Computed values

crystal	space group	system	method	remark	result	expt.
Pt-Fe-Ni compound Pt$_{3}$Fe$_{2}$Ni$_{5}$	P4/mmm	-	PBE	-	D(E) averaged from about 0.2 eV below to about 0.2 eV above E$_{F}$ 1.105 states/eV per atom; spin polarisation near the Fermi level -37.11 %; maximum local spin moment 2.887 μB	-
MoO$_{2}$Se	P4/mmm	at 15 GPa	revTPSS	doubtful	D(E) averaged from about 0.2 eV below to about 0.2 eV above E$_{F}$ 0.144 states/eV per atom	-
Ag	-	-	PBE	-	D(E) averaged from about 0.2 eV below to about 0.2 eV above E$_{F}$ 0.258 states/eV per atom; average v$_{F}$ 14.43 10⁵ m/s	-
Lu-In compound LuIn$_{3}$	Pm$\bar{3}$m	on the lattice of LaIn3	PBE	doubtful	D(E) averaged from about 0.2 eV below to about 0.2 eV above E$_{F}$ 0.418 states/eV per atom; average v$_{F}$ 7.984 10⁵ m/s	-
MoNbS$_{3}$Se	P3m1	at 2 GPa	LDA	-	D(E) averaged from about 0.2 eV below to about 0.2 eV above E$_{F}$ 0.459 states/eV per atom	-
W2Nb2Si3Ge	Pmm2	-	BLYP	doubtful: it relaxed to a cell whose proportions differ from the given one's by over 8%	D(E) averaged from about 0.2 eV below to about 0.2 eV above E$_{F}$ 0.576 states/eV per atom	-
lithium lead silicide (Li$_{2}$PbSi)	P6$_{3}$/mmc	at 1 GPa	PBEsol	doubtful	D(E) averaged from about 0.2 eV below to about 0.2 eV above E$_{F}$ 0.355 states/eV per atom	-
Ca3Hf3Ge2C2	P-4m2	-	SCAN	-	D(E) averaged from about 0.2 eV below to about 0.2 eV above E$_{F}$ 0.475 states/eV per atom	-
TaVCo6	P-6m2	at 8 GPa	r²SCAN	-	D(E) averaged from about 0.2 eV below to about 0.2 eV above E$_{F}$ 0.772 states/eV per atom	-
nickel indium antimonide (Ni$_{2}$InSb)	Immm	-	SCAN	-	D(E) averaged from about 0.2 eV below to about 0.2 eV above E$_{F}$ 0.517 states/eV per atom; average v$_{F}$ 4.795 10⁵ m/s	-
bismuth gallium bromide (Bi$_{3}$GaBr$_{3}$)	Pm$\bar{3}$m	-	SCAN	-	D(E) averaged from about 0.2 eV below to about 0.2 eV above E$_{F}$ 0.441 states/eV per atom	-
NbSSe	-	two-dimensional crystal	PBE+SOC	-	D(E) averaged from about 0.2 eV below to about 0.2 eV above E$_{F}$ 0.889 states/eV per atom	-
titanium yttrium oxide (TiYO$_{3}$)	P3m1	at 5 GPa	PBE	-	D(E) averaged from about 0.2 eV below to about 0.2 eV above E$_{F}$ 0.386 states/eV per atom; spin polarisation near the Fermi level 94.27 %; maximum local spin moment 0.873 μB	TiYO3 (Pnma) at ambient pressure: ordered moment = 0.753 μB (for Ti, 2 K, neutron powder diffraction)
ruthenium iridium silicide (RuIrSi$_{2}$)	P2$_{1}$	on the lattice of RuNiSi2	PBEsol	-	D(E) averaged from about 0.2 eV below to about 0.2 eV above E$_{F}$ 0.630 states/eV per atom	-
ReSSe	P6$_{3}$mc	-	PBE+D3(BJ)	-	D(E) averaged from about 0.2 eV below to about 0.2 eV above E$_{F}$ 0.714 states/eV per atom; modulus of rigidity (Hill average) 36.43 GPa; modulus of elasticity (Hill average) 90.00 GPa; elastic stiffness c11 151.9 GPa; elastic stiffness c12 6.67 GPa; elastic stiffness c13 36.29 GPa	-
ZrMoC2	P4/mmm	-	PBEsol	-	D(E) averaged from about 0.2 eV below to about 0.2 eV above E$_{F}$ 0.418 states/eV per atom; average v$_{F}$ 6.325 10⁵ m/s	-